At the PBE0 level, caesium hexafluorobismuthate (space group R3̄) shows a volume of 21 Å³ per atom. In the lab, it shows a volume of 18.78 Å³/atom (diffraction).